Within SevenNet-l3i5 (machine-learned potential), Cu2AlBa in R3m, no. 160 is found to have a bulk modulus of 45 GPa. Within PET-OMat-S (machine-learned potential), Al3Ni2V in P4/mmm, no. 123 is found to have a bulk modulus of 151 GPa. CaZrPt2Sn in I-4m2 was studied in HSE06, where its bulk modulus equals 114 GPa. Within HSEsol, Al3B2P3As2 in R3m, no. 160 is found to have a bulk modulus of 104 GPa. In the lab, TaB (Cmcm) shows a bulk modulus of 302 GPa (compression measurement). CrB-type tantalum monoboride was studied in PET-OMAD-S (machine-learned potential), where its bulk modulus equals 266 GPa. Within PET-OMAD-S (machine-learned potential), IrMo2Nb in Ama2, no. 40 is found to have a bulk modulus of 255 GPa. Within PET-OMAD-S (machine-learned potential), Al4Pd2CaBa in Amm2, no. 38 is found to have a bulk modulus of 53 GPa. K5AuIBr3 in Cm was studied in PET-OMAD-S (machine-learned potential), where its bulk modulus equals 12 GPa. In2Ga4PBi5 in P3m1, no. 156 was studied in SevenNet-l3i5+D3(BJ) (machine-learned potential), where its bulk modulus equals 42 GPa. AuSbSe2 in R-3m was studied in PBEsol, where its bulk modulus equals 84 GPa. Within PBEsol, LiAgS in Cmme is found to have a bulk modulus of 43 GPa. Within MACE-MPA-0 (machine-learned potential), Co2Mn2YLaP4 in C222, no. 21 is found to have a bulk modulus of 111 GPa.